Benchmark for C24H20BNa (I-42m)

Volume: calculated: r2SCAN+rVV10 9.95 Å³/atom | experiment: 10.65 Å³/atom (295 K, diffraction)